Simulation summary

Task: estimate the PBEsol result for a sheet of InCr3O4Cl4 (-0.75% biaxial strain in its plane).
Answer: net magnetization 0.8 μB per atom

When unstrained Fe0.25Co0.25Ni0.25Pt0.25 (alloy, Fm-3m) is measured, the saturation moment per atom is 1.456 μB (50 K, isothermal magnetization curve).
Q: What does PBEsol give for FeCoPtNi (Pmmm) (-1% biaxial strain parallel to (001))?
A: The net magnetization is 1.4 μB per atom.

Q: What does LDA give for MoFe (Cmme) (+2% [100] uniaxial strain, lateral dimensions fixed)?
A: The net magnetization is 1.1 μB per atom.

Task: estimate the PBE result for MnPtAs (P-62m) (spins ferromagnetic).
Answer: net magnetization 1.3 μB per atom